Simulation summary

formula & symmetry & system & functional & cell volume per atom [Å³ per atom] & experiment \\
\hline
orthorhombic BaScLiSSe$_{2}$ & Cmcm & - & r²SCAN & 23.5 & - \\
hexagonal scandium monotelluride (ScTe) & P6$_{3}$/mmc & - & r²SCAN & 25.4 & volume 24.71 Å³/atom (293 K, diffraction) \\
trigonal AuAgIn$_{2}$ intermetallic & P3m1 & under 3 GPa & PBEsol & 19.7 & - \\
monoclinic Y$_{2}$C$_{3}$N$_{6}$ & C2/m & ε_[010] = +1%, uniaxial & PBEsol & 12.5 & - \\